Computed values

rocksalt titanium(IV) carbide in No. 225; PBEsol; volume 10 Å³ per atom [experimental value: volume 10.13 Å³/atom (diffraction)]
MAX-phase Ti₂AlN, -3% (0001) biaxial strain; PBEsol; volume 12 Å³ per atom
LiAg in No. 123, (3+3) SL; PBE; volume 18 Å³ per atom [experimental value: LiAg (Pm-3m): volume 15.90 Å³/atom (diffraction)]
AlB2-type titanium diboride, +1% (0001) biaxial strain; PBEsol; volume 8 Å³ per atom [experimental value: unstrained TiB2 (P6/mmm): volume 8.59 Å³/atom (diffraction)]